Computed values

In4Al2NP5 (No. 6), neutral native P interstitial (P_i), supercell of 24 atoms by r²SCAN → net spin magnetic moment per cell 1 μ_B, maximum local spin moment 0.160 μ_B
V4WIr5 (P4/mmm) by PET-OMat-S (machine-learned potential) → ΔHf -0.46 eV per atom
Nb13Rh3 (Amm2), neutral Nb vacancy (site 7 of 7), 32-atom cell by GGA-PBEsol → average DOS within approximately ±0.4 eV of the Fermi level 0.892 states/eV per atom
ScTl2InBr6 (No. 146), neutral vacancy on the Tl sublattice (V_Tl) (site 2 of 2), supercell of 30 atoms by GGA-PBEsol (remark: doubtful: the moment doesn't fit the electron count, so bands are partly filled on this k-mesh) → net spin magnetic moment per cell 0.778 μ_B, maximum local spin moment 0.242 μ_B
CrIr3 (No. 221), Cr-site Si (Si_Cr), 1 of 8 replaced by GGA-PBEsol → average DOS within approximately ±0.4 eV of the Fermi level 0.738 states/eV per atom, spin polarisation of the electronic states near the Fermi level 29.99 %, maximum local spin moment 1.666 μ_B
Sc2In3Ga3N8 (No. 156), Ga-site Si (Si_Ga) (site 1 of 3), 1 of 12 replaced by r²SCAN (remark: doubtful) → substitution energy E_sub -0.34 eV
Ra2Sn (No. 225), (1 1 1) surface, 9.8 Å thick layer by GGA-PBEsol → calculated band gap 0.00 eV
Hf3Cu (No. 123) by HSE → average DOS within approximately ±0.4 eV of the Fermi level 0.695 states/eV per atom
Ga5Al3N6P2 (Cm) by HSE → average DOS within approximately ±0.4 eV of the Fermi level 0.008 states/eV per atom
FeCoGe4 (No. 65) by vdW-DF2 → average DOS within approximately ±0.4 eV of the Fermi level 0.485 states/eV per atom, spin polarisation of the electronic states near the Fermi level 14.76 %, maximum local spin moment 0.344 μ_B
CaPtO3 (No. 182) by LAK → atomic volume 14.0 A^3/atom; vs experimental value: CaPtO3 (Cmcm): volume 11.40 Å³/atom (diffraction)
La3Pt2In3 (No. 189), (10-10) surface, 6.7 Å thick layer by r²SCAN → specific surface energy 1.13 J/m2
MgBi2O6 (P42/mnm) by HSE → calculated lowest direct band-gap energy E_dir 1.213 eV; vs experimental value: band gap 1.8 eV (powder, optical band gap)
Y2CuSe (No. 11), neutral vacancy on the Se sublattice (V_Se), 32 atoms per supercell, pure elements as reference by GGA-PBEsol → E_form 4.21 eV
SnGe3O8 (No. 10), Sn-site Ga (Ga_Sn), 1 of 4 replaced by HSE → calculated HOMO-LUMO energy gap ΔEHL 0.000 eV
Ba2Au4ZnGa3 (No. 21), Ga-site Pb (Pb_Ga) (4-fold site), 1 of 9 replaced by GGA-PBEsol → substitution energy E_sub 0.38 eV
HfO2 (Pmn21), (100) surface, 3.4 Å film by HSE12s → IP 8.53 eV
YbZn11 (I41/amd), neutral Yb-on-Zn antisite (site 2 of 3), 24-atom cell by r²SCAN → mean outward NN displacement Δr around the defect 0.153 Å, max. displacement of host atoms 0.456 Å
AlPS2Se2 (No. 16), neutral S on the Se site (S_Se), supercell of 24 atoms by r²SCAN+D3(BJ) → mean outward NN displacement Δr around the defect 0.022 Å, max. displacement of host atoms 0.079 Å
Na2MgZrSe4 (No. 10), neutral vacancy on the Se sublattice (V_Se) (next to 1 Mg, 3 Na and 2 Zr), supercell of 32 atoms by HSE → calculated width of the largest electronic gap close to EF 1.513 eV, calculated HOMO-LUMO energy gap ΔEHL 0.640 eV
HfGeTe, slab model of the (100) surface, thickness ~10 Å, Si replacing the outermost Ge atoms by HSE → work function φ 4.52 eV
W2Co (No. 140), (1 0 1) surface, 3.7 Å thick layer by SevenNet-l3i5 (machine-learned potential) → specific surface energy 4.49 J/m2
Sc4ZrCu (No. 123), Cu-site Ni (Ni_Cu), 1 of 4 replaced by r²SCAN+rVV10+SOC → average DOS within approximately ±0.4 eV of the Fermi level 1.194 states/eV per atom
YMn3AlGa3O12 (R-3) by r²SCAN (remark: not the ground state) → incompressibility 224 GPa
LaIrRhAs2 (No. 129), (1 0 0) surface, 8.6 Å thick layer by HISS → calculated band gap 0.00 eV
Mg3CdSn2O8 (Pm) by HSE → average bond length from Cd to its 6 closest atoms 2.321 Å, average bond length from Mg to its 6 closest atoms 2.167 Å
W2Si (Fddd), (010) surface, 4.2 Å film by r²SCAN+SOC (remark: doubtful: it includes the strain energy of another functional's geometry) → specific surface energy 2.54 J/m2
pseudobrookite Sc2TiO5, (0 0 1) surface, 20.0 Å thick layer by vdW-DF3-opt1 → IP 7.46 eV
Ti3RuZn2, slab model of the (101) surface, ~9 Å thick ({310} of the parent cubic lattice), outermost Ti replaced by Zr by GGA-PBEsol → average DOS within approximately ±0.2 eV of the Fermi level 0.842 states/eV per atom, spin polarisation of the electronic states near the Fermi level -0.23 %
Pt2NiAg, slab model of the (11-20) surface, thickness ~8 Å, Zn replacing the outermost Ag atoms by HSE → average DOS within approximately ±0.2 eV of the Fermi level 0.288 states/eV per atom, spin polarisation of the electronic states near the Fermi level -23.52 %, maximum local spin moment 1.398 μ_B
YZr4O9 (No. 1) by MVS → average DOS within approximately ±0.4 eV of the Fermi level 0.299 states/eV per atom
PtCu3 (Pm-3m), V substituting for Pt, 1 in 8 by PBEsol+DMFT → long-time d-shell moment in the paramagnet (maximum over sites) 2.779 μ_B, largest instantaneous d-shell magnetic moment 3.094 μ_B